{"compound": "Ca3AsBr3", "space_group": "No. 221", "method": "DFT-HSE06", "theoretical band gap [eV]": 2.53}
{"compound": "La2Zr2O7 pyrochlore", "method": "DFT-HSE06", "theoretical band gap [eV]": 5.60}
{"compound": "Ca2Pb3O8", "space_group": "No. 166", "method": "DD-RSH-CAM with spin-orbit coupling", "theoretical band gap [eV]": 3.37}
{"compound": "Sr2PdO3", "space_group": "No. 71", "method": "DFT-HSE06", "theoretical band gap [eV]": 2.04}
{"compound": "Sr3Ga2O6", "space_group": "No. 139", "method": "DD-r2SCANH with spin-orbit coupling", "theoretical band gap [eV]": 4.03}
{"compound": "YTa2N4", "space_group": "No. 62", "method": "DFT-r2SCAN", "theoretical band gap [eV]": 0.00}
{"compound": "Bi4Se3S3", "space_group": "No. 160", "method": "DFT-HSE06", "theoretical band gap [eV]": 0.92}
{"compound": "IrPt2", "space_group": "No. 63", "method": "DFT-r2SCAN", "theoretical band gap [eV]": 0.00}
{"compound": "MgHgSe2", "space_group": "I-42d", "method": "DD-r2SCANH with spin-orbit coupling", "theoretical band gap [eV]": 1.89}
{"compound": "La2Si2O7", "space_group": "P21/c", "method": "DD-RSH-CAM with spin-orbit coupling", "theoretical band gap [eV]": 8.18}
{"compound": "chalcopyrite BeSnAs2", "space_group": "No. 122", "method": "DFT-HSE06", "theoretical band gap [eV]": 1.32}
{"compound": "fergusonite YNbO4", "space_group": "No. 15", "method": "an optimally tuned hybrid with spin-orbit coupling", "theoretical band gap [eV]": 5.83, "expt.": "band gap 4.56 eV (monoclinic fergusonite, powder, 300 K, diffuse reflectance)"}
{"compound": "LaMg6Ge2", "space_group": "No. 123", "method": "DFT-r2SCAN", "theoretical band gap [eV]": 0.00}
{"compound": "DyAlCO", "space_group": "No. 186", "method": "TASK", "remark": "4f levels left out", "theoretical band gap [eV]": 2.15}
{"compound": "Ni2MnTe3", "space_group": "No. 194", "method": "DFT-r2SCAN", "theoretical band gap [eV]": 0.00}